At the DFT-r2SCAN level, CaMgS$_2$ (space group R$\bar{3}$m) shows a bulk elastic modulus of 70 GPa.
At the r²SCAN+rVV10 level, SrPd$_2$Bi$_2$ (space group P2$_1$/m) shows a volume per atom of 25.1 Å3/atom.
According to DFT-r2SCAN, YCu$_2$Ge$_2$ (space group I4/mmm) has a computed E$_g$ of 0.00 eV.
At the DFT-r2SCAN level, the (100) facet of Nb$_5$Ge (space group Cmmm) shows an E$_{surf}$ of 2.18 J/m^2.
According to DFT-r2SCAN, the (021) surface of MgPt3O6 (space group Cmmm) (remark: on (021), O next to Pt, H to O) has a dissociative chemisorption energy of H$_2$O with neighbouring fragments, using the run's exchange-correlation functional of -1.44 eV.
At the DFT-PBEsol level, alpha-Ti shows a volume per atom of 16.7 Å3/atom. As measured, it has a volume of 17.64 Å³/atom (diffraction).
At the the study of adsorption in BEEF-vdW (on RPBE's structures) level, the (001) surface of TiTaN (space group P4/nmm) shows a Bayesian error estimate σ for the adsorption energy of oxygen (BEEF-vdW) of 0.35 eV, a BEEF-vdW uncertainty in the adsorption energy of OH of 0.25 eV and a BEEF-vdW ensemble uncertainty in the adsorption energy difference between O and OH of 0.15 eV.
At the DFT-r2SCAN level, Ca2MgZn (space group Cmcm) shows a computed E$_g$ of 0.00 eV.
At the DFT-PBEsol level, Sc$_2$BiSe (space group R$\bar{3}$m) shows a calculated density of 6.92 g/cm3, a formation energy with respect to competing phases of 41 meV/atom and a DOS at the Fermi level of 0.52 per eV per atom.
According to DFT-r2SCAN, Co$_7$Al$_3$ (space group C2/m) has an elongation ratio of the Wulff shape of 1.007, an equilibrium morphology flatness of 1, a weighted surface energy of the Wulff shape of 2.30 J/m^2, a formation energy at a particle size of 5 nm of -0.078 eV/atom and a sphericity of the equilibrium crystal shape of 0.94.
According to r²SCAN+U, NiNb$_2$O$_6$ (space group P$\bar{1}$) has a computed minimum vertical gap between the valence and conduction bands of 3.32 eV. In the lab, NiNb2O6 (columbite-type orthorhombic, Pbcn) shows a band gap of 2.2 eV.
According to r²SCAN+rVV10, RbCrSe$_2$ (space group R3m) has a bulk elastic modulus of 51 GPa.
According to an optimally tuned hybrid with spin-orbit coupling, wurtzite-stannite Cu2CdGeS4 (space group Pmn21) has a computed E$_g$ of 1.90 eV. In experiments on it, the band gap is 2.05 eV (orthorhombic).
At the r²SCAN+rVV10 level, Ba$_3$Bi$_2$RuO$_9$ (space group P$\bar{1}$) shows a volume per atom of 15.5 Å3/atom.
According to BEEF-vdW, on RPBE's structures, the (20$\bar{1}$) facet of Hf$_3$NiGe$_3$ (space group C2/m) has a CO adsorption energy (BEEF-vdW) of -1.48 eV.
At the DFT-r2SCAN level, the (010) facet of Y$_4$AsTe$_3$ (space group Cmmm) shows an E$_{surf}$ of 0.51 J/m^2.
According to r²SCAN+rVV10, Ag$_{18}$Bi$_5$WSe$_{18}$ (space group P3) has a maximum local magnetic moment of 1.48 μB, a saturation magnetisation μ_0M_s of 0.00 T and an E(lowest non-FM order) − E(FM) of -56 meV per magnetic atom.
At the DFT-r2SCAN level, TaCo$_2$B$_2$ (space group I4/mmm) shows a G-modulus of 202 GPa and a tensile modulus of 500 GPa.
At the DFT-HSE06 level, tetragonal perovskite TiSnO$_3$ shows a computed E$_g$ of 2.13 eV. When TiSnO3 (R-3) is measured, the band gap is 1.82 eV (powder, diffuse reflectance).
At the DFT-r2SCAN level, the (331) surface of Sr6In2O (space group Fm-3m) shows an E$_{surf}$ of 0.52 J/m^2.
According to DFT-r2SCAN, Tm5S7 (space group C2/m) has a volume per atom of 21.7 Å3/atom.
According to DFT-HSE06, La$_7$Ga$_{16}$OsO$_{36}$ (space group Cm) has a computed minimum vertical gap between the valence and conduction bands of 2.28 eV.
According to DFT-r2SCAN, full-Heusler Ru$_2$TiSn has a formation energy from the elements of -0.65 eV/atom.
According to the study of a defect in HSE06 (with r²SCAN's lattice and size correction), $\mathrm{Ge_{Al}}$ in Ga$_3$AlP$_4$ (space group P$\bar{4}$3m) has a donor level below the CBM (HSE06) of 0.07 eV and a HSE06 depth of the defect's deepest level from the nearer band edge of 0.07 eV.